Simulation summary

Calculations on LiNi2MnO4 in Cmmm, #65 with r²SCAN+U yield a formation energy from the elements of -1.68 eV/atom. Calculations on CdZnBe3S5 in P21 with HSEsol yield a calculated bandgap energy of 4.38 eV. Calculations on a dilute Cu solute in FeCoB in P4/mbm with DFT-r2SCAN yield an enthalpy of solution of Cu of 0.37 eV, a solution energy of Cu referenced to its chemical potential at saturation of 0.37 eV, a lattice volume change per dissolved copper atom of 1.8 Å^3 and a change in heat of solution ΔH_sol on going from the elemental reference to saturation of 0.00 eV. Calculations on NaMgAlP2 in P21/c, #14 with the study of doping limits (r²SCAN, against HSE06's band edges) yield an E_F − E_V at the p-type doping limit of 0.64 eV, an upper limit of the Fermi level under n-type doping, measured down from the CBM of 0.39 eV and a lower of the n-type and p-type doping limits of 0.39 eV. With DFT-HSE06, we obtain for Ba3NiC6 in P63/m a calculated minimum vertical gap between the valence and conduction bands of 1.27 eV. Calculations on Fe7Ir6Sb7 in R3 with DFT-r2SCAN yield an average volume per atom of 18.8 Å3/atom. Calculations on the (12-38) surface of MnFe6Co in R-3m, #166 with DFT-r2SCAN yield a work function Φ of 4.07 eV. Calculations on wurtzite-derived Mg2SbN3 in Cmc21, #36 (start: r²SCAN) with G0W0@r²SCAN yield a minimum direct G0W0 band gap (r2SCAN starting point) of 3.16 eV and a G₀W₀/r²SCAN gap difference E_g(direct) − E_g(fundamental) of 0.00 eV. With r²SCAN, against HSE06's band edges, we obtain for a H(i) center in kotoite-type Cd3(BO3)2 an E_C − E_D of 0.25 eV, an acceptor ionisation energy (E_A − E_V) of 2.98 eV, a deepest defect transition level, from the nearer of the VBM and CBM of 0.25 eV and a formation energy of interstitial H⁺ with the Fermi level at the valence band maximum (H2 gas reference) of -1.17 eV. Calculations on hexagonal WSi2 in P6422, #181 (without spin polarization) with DFT-r2SCAN yield a calculated minimum vertical gap between the valence and conduction bands of 0.82 eV. Calculations on ilmenite-type CuVO3 in R-3, #148 with r²SCAN+U yield an average volume per atom of 10.1 Å3/atom. With DFT-r2SCAN, we obtain for HfTaN3 in R-3 a formation energy from the elements of -1.51 eV/atom. Calculations on Ba2La14Al4O5Te2 in I4/mmm with r²SCAN+rVV10 yield a density ρ of 6.10 g/cm³, an E_compound − E_competing phases of 45 meV atom⁻¹, an E_coh of 5.23 eV/atom and a density of states at the Fermi level of 0.69 per eV per atom. With DFT-r2SCAN, we obtain for Ce5Sn4 in P63/mcm, #193 a density ρ of 7.23 g/cm³, an E_compound − E_competing phases of 55 meV atom⁻¹, an E_coh of 4.41 eV/atom and a density of states at the Fermi level of 1.40 per eV per atom. With r²SCAN+U+rVV10, we obtain for Mo9O23F8 in Pc, #7 a shear modulus of 30 GPa and a Young's modulus of elasticity of 72 GPa. With DFT-r2SCAN, we obtain for CuRuO4 in Cmmm, #65 a formation energy from the elements of -0.86 eV/atom. Calculations on KPt4CdB2 in I-42m, #121 with DFT-PBEsol yield a formation energy from the elements of -0.24 eV/atom. With DFT-r2SCAN, we obtain for Sc2NCl in P63/mmc a compression modulus of 103 GPa. With DFT-r2SCAN, we obtain for Sr3AlHfTaO9 in P3m1, #156 a density ρ of 7.02 g/cm³ and an E_coh of 6.70 eV/atom. With DFT-r2SCAN, we obtain for Ni3Sb in Cmcm, #63 a density ρ of 9.31 g/cm³, an E_compound − E_competing phases of 69 meV atom⁻¹, an E_coh of 4.18 eV/atom and a density of states at the Fermi level of 0.78 per eV per atom. Calculations on ZnSiAs2 in Pmc21, #26 with DFT-r2SCAN yield an average volume per atom of 21.5 Å3/atom. Calculations on AgHgVO4 in Fdd2, #43 with DFT-r2SCAN yield a total magnetic moment per atom of 0.00 Bohr magnetons per atom. With r²SCAN, from the Fermi surface, we obtain for Co2TaAl in P4/mmm, #123 a mean plasma energy ħω_p of 3.87 eV. With DFT-r2SCAN, we obtain for La2O2(CN2) in Cmce, #64 an average volume per atom of 14.8 Å3/atom. With DFT-r2SCAN, we obtain for In2WO6 in P321 a total magnetic moment per atom of 0.00 Bohr magnetons per atom. Calculations on the (110) surface of AlF4 in I41/amd, #141 with DFT-r2SCAN (remark: may be polar) yield an E_surf of 0.97 J m-2. With DFT-HSE06, we obtain for Lu3Al5O12 in Ia-3d, #230 a calculated bandgap energy of 6.64 eV. In experiments on Lu3Al5O12 (Ia-3d), the optical gap is 7.28 eV (8 K, host exciton peak). Calculations on Ti2Co2GeTe in P-4m2, #115 with DFT-r2SCAN yield a formation energy from the elements of -0.61 eV/atom. With DFT-HSE06, we obtain for Sr2ZnGe2OSe6 in P-421m, #113 a calculated minimum vertical gap between the valence and conduction bands of 2.56 eV. With DFT-PBEsol, we obtain for Li2MgTi3O8 in P4332, #212 a Wulff-averaged surface energy of 1.00 J m-2, a percentage of total facet area from the dominant form in the equilibrium morphology of 82 %, a degree of flatness of the equilibrium particle shape of 1, an elongation of the Wulff shape of 1, a Wadell sphericity of the Wulff polyhedron of 0.95 and a formation energy of a 5 nm nanoparticle of -2.822 eV/atom. With DFT-r2SCAN, we obtain for Li6Zn3N4 in P3m1, #156 a formation energy from the elements of -0.42 eV/atom. Calculations on Mg5Zn4O9 in C2/m, #12 with DFT-r2SCAN yield a formation energy from the elements of -2.34 eV/atom.